Calculated properties

Q: What does r²SCANh give for Mg15 Mn1 S16 (Im-3m) (remark: the magnetic order is undecided)?
A: The net moment is 0.16 μB per atom.

Task: estimate the r2SCAN meta-GGA result for a neutral V(Y) center in Mn1 Ni8 Y3 (R3m) (in the yttrium-rich limit).
Answer: defect formation energy 1.21 eV

Q: What does a learned potential, on slabs that it relaxed and DFT didn't give for N1 Sc2 Zn1 (Cmcm)?
A: The mean surface energy of the equilibrium shape, from slabs that a learned potential relaxed and DFT didn't is 1.65 J/m², the share of the equilibrium shape on its main form of face, from slabs that a learned potential relaxed and DFT didn't is 39 %, the flatness of the equilibrium shape, from slabs that a learned potential relaxed and DFT didn't is 1.05, the elongation of the equilibrium shape, from slabs that a learned potential relaxed and DFT didn't is 1.07 and the sphericity of the equilibrium shape, from slabs that a learned potential relaxed and DFT didn't is 0.92.

Q: What does HSE06 hybrid DFT give for Ag1 As2 In3 Te2 (P-4m2)?
A: The calculated least direct gap is 0.38 eV, the calculated band gap with spin-orbit coupling is 0.22 eV, the density is 5.71 g/cm³ and the energy above competing phases is 12 meV/atom.

Task: estimate the r2SCAN meta-GGA result for the (310) surface of Sr2PdAl2 (C2/c).
Answer: surface energy 0.76 J/m²

Q: What does r2SCAN meta-GGA give for As1 S4 Sc5 (Immm) (remark: 100% if the elements aren't told apart)?
A: The share of the equilibrium shape on its main form of face is 67 %.

Task: estimate the r2SCAN meta-GGA result for a (10-10)-oriented In1 N2 Zr3 surface (P6_3/mmc).
Answer: surface energy 1.57 J/m²

Q: What does r²SCAN with spin-orbit coupling, ΔSCF scaled to measurement give for brownmillerite dicalcium aluminate?
A: The energy of Bi³⁺'s A band in absorption is 4.50 eV.

Q: What does r2SCAN meta-GGA give for CuSeCN (copper(I) selenocyanate) (R3m)?
A: The energy of formation is 0.26 eV per atom.

Q: What does r²SCAN+rVV10 give for F1 Nb2 Nd1 O6 (Imma)?
A: The density is 5.20 g/cm³ and the energy above competing phases is 91 meV/atom.

Q: What does RPBE give for a (110)-oriented Co1 Ti2 V2 surface (I4/mmm) (remark: on (110), next to Ti and V, at a higher saddle than the lowest, with the bond at 1.80 Å)?
A: The transition-state energy for splitting N2 in RPBE is -1.71 eV.

Q: What does r2SCAN meta-GGA give for a neutral Cu vacancy in Ba2PdCu (Pmmn) (Cu-rich)?
A: The defect formation energy is 0.07 eV.

Q: What does r²SCAN+rVV10 give for Bi4 Nd5 Te1 (I4/m)?
A: The volume is 33.5 Å³ per atom.

Task: estimate the r²SCAN+rVV10 result for In27SbP26 (F-43m).
Answer: net moment 0.00 μB per atom

Task: estimate the r²SCAN+rVV10 result for trirutile LiTaWO6.
Answer: energy of formation -2.71 eV per atom

Task: estimate the r2SCAN meta-GGA result for a (221)-oriented L12 Pt3Sn surface.
Answer: surface energy 1.51 J/m²

Task: estimate the r2SCAN meta-GGA result for a (101)-oriented O3 Ti1 Tl2 surface (Pnma).
Answer: surface energy 0.20 J/m²

Task: estimate the r2SCAN meta-GGA result for Ag1 Cu1 Zn2 (P4/mmm).
Answer: volume 14.0 Å³ per atom

Task: estimate the r2SCAN meta-GGA result for Tl2PbBi (P4mm).
Answer: density 10.75 g/cm³, energy above competing phases 34 meV/atom, cohesive energy 2.32 eV/atom and states at Fermi level 0.36 per eV per atom

Q: What does HSE06 hybrid DFT give for BaNd2CoO5 (Immm)?
A: The volume is 14.9 Å³ per atom.
In experiments on BaNd2CoO5 (Immm), the volume is 14.87 Å³/atom (diffraction).

Q: What does r2SCAN meta-GGA give for a (101)-oriented Ga1 Ni4 Pt4 surface (I4/mmm)?
A: The surface energy is 2.09 J/m².

Q: What does r²SCAN+rVV10 give for Cu2 Ge1 S4 Sr1 (P3_221)?
A: The net moment is 0.00 μB per atom.

Task: estimate the r2SCAN meta-GGA result for Na2SnSe3 (P21/c).
Answer: volume 28.3 Å³ per atom

Task: estimate the r2SCAN meta-GGA result for Ge1 Rh5 V2 (Pbam).
Answer: net moment 0.00 μB per atom